Calculated properties

We ran optB88-vdW on WMoO6 [Pm] (+2.4% uniaxial strain along [010]) and found that its calculated lowest direct band-gap energy E_dir is 2.075 eV.
When Li2S4SnZn [I-4] is calculated with r2SCAN, the calculated lowest direct band-gap energy E_dir is 2.733 eV. When Li2S4SnZn (Pc) is measured, the band gap is 2.87 eV (powder, diffuse reflectance).